Simulation summary

[MACE-MPA-0 (machine-learned potential)] orthorhombic Mg3ZnO4 (space group No. 65), -3% (001) biaxial strain, out-of-plane dimension fixed: strain-induced change in total energy = 22.27 meV per atom, avg. in-plane stress (+ = tension) = -13.00 GPa
[r²SCAN] CdI2-type PtSe2, (0001) biaxial strain, ε = -1%: density of electronic states g(E) within roughly 0.2 eV on either side of the Fermi level = 0.194 states/eV per atom
[LDA] cubic Mn4Ni3Pd (space group No. 229): magnetic moment = 0.00 μB/atom
[MS2] trigonal ScBN2 (space group No. 156), at p = 4 GPa: computed band gap Eg = 2.12 eV
[r2SCAN+rVV10] rhombohedral YAlO3 (space group No. 167) (remark: doubtful: it includes the strain energy of another functional's geometry): enthalpy of formation = -3.75 eV atom⁻¹; vs lab value: YAlO3 (perovskite, Pnma): formation enthalpy = -1813.4 kJ/mol, or -3.7589 eV/atom (298 K)
[LDA] tetragonal SnMgO2 (space group No. 99), at p = 8 GPa: volume = 13.7 Å³/atom
[GGA-PBE] trigonal Sn2O (space group No. 164): density of electronic states g(E) within roughly 0.2 eV on either side of the Fermi level = 0.456 states/eV per atom, mean Fermi speed = 8.849 10⁵ m/s, Drude plasma energy ħω_p averaged over directions = 7.484 eV, free-carrier plasma energy in the ab plane = 8.143 eV, bare c-axis plasma frequency ωp,c = 5.951 eV, orientationally averaged ρλ figure of merit = 8.945 10⁻¹⁶ Ω m²
[r²SCAN] Ag5In3Bi4 (space group Pmm2) (remark: doubtful: it includes the strain energy of another functional's geometry): enthalpy of formation = 0.11 eV atom⁻¹
[r²SCAN] trigonal In3AlGa2N6 (space group No. 157): hole effective mass (harmonic mean over directions) = 0.344 m₀
[CHGNet 0.3.0 (machine-learned potential)] half-Heusler TiPtSn (space group No. 216): volume = 20.0 Å³/atom; vs lab value: volume = 19.48 Å³/atom (diffraction)
[GGA-PBEsol] rhombohedral ScBi2FeO6 (space group No. 146), uniaxially strained by -1.2% along [0001]: average Poisson strain = 0.216 %
[GW (G₀W₀@PBE)] orthorhombic SrZrO3 (space group No. 38): computed band gap Eg = 5.23 eV
[GGA-PBE] hexagonal LaGaGe (space group No. 187) (remark: doubtful): density of electronic states g(E) within roughly 0.2 eV on either side of the Fermi level = 0.272 states/eV per atom
[GGA-PBEsol] monoclinic MgZnBi4O12 (space group No. 6), (001) biaxial strain, ε = -0.8%: longest Bi–X distance (X = first-shell neighbor) = 2.165 Å, strain component in the direction normal to (001) = 0.532 %
[HSE] β-WSi2, (0001) biaxial strain, ε = -3%: computed band gap Eg = 0.72 eV; vs lab value: WSi2 (hexagonal, P6222): band gap = 0.4 eV (film, from temperature dependence of resistivity, resistivity versus temperature)
[GGA-PBE] tetragonal MoAl2 (space group No. 141), at p = 6 GPa: length of lattice vector a = 3.847 Å, cell length c = 23.76 Å, density = 5.662 g/cm³, mean nearest-neighbour distance = 2.615 Å, shortest Al–neighbor distance in the first coordination shell = 2.610 Å, longest Al–X distance (X = first-shell neighbor) = 2.847 Å
[GGA-PBE] C14 HfFe2: magnetic moment = 1.00 μB/atom; vs lab value: HfFe2 (Fd-3m): saturation moment per atom = 1.12 μB (4.2 K, saturation magnetization)
[GGA-PBE] trigonal Se (space group No. 152): bulk elastic modulus = 11 GPa; vs lab value: bulk modulus = 9.1 GPa (hexagonal, 298 K)
[GGA-PBEsol] orthorhombic PtSi (space group No. 62), (001) biaxial strain, ε = -2% (remark: without LO-TO splitting): top zone-centre optical mode = 414 cm^-1
[r2SCAN+rVV10] goethite (HFeO2) (space group Pnma), +1.5% uniaxial strain along [100]: largest local spin magnetic moment μ_spin = 3.739 μB; vs lab value: unstrained HFeO2 (α (goethite), Pnma): ordered moment = 4 μB (for Fe)
[PBE+U] monoclinic Li6Mn5O12 (space group No. 5): length of lattice vector a = 5.188 Å, unit-cell parameter b = 8.643 Å, cell length c = 9.557 Å, conventional unit-cell parameter β = 97.90 degrees
[MACE-MPA-0 (machine-learned potential)] Ni6PbSb (space group P4/mmm) (remark: without LO-TO splitting): top zone-centre optical mode = 215 cm^-1
[r²SCAN] C49 ZrSi2, (001) biaxial strain, ε = +0.5%: density of electronic states g(E) within roughly 0.2 eV on either side of the Fermi level = 0.206 states/eV per atom
[Stillinger-Weber (force field)] trigonal Hg2SSe (space group No. 156), -2.25% (0001) biaxial strain, out-of-plane dimension fixed: strain-induced change in total energy = 11.89 meV per atom, avg. in-plane stress (+ = tension) = -3.314 GPa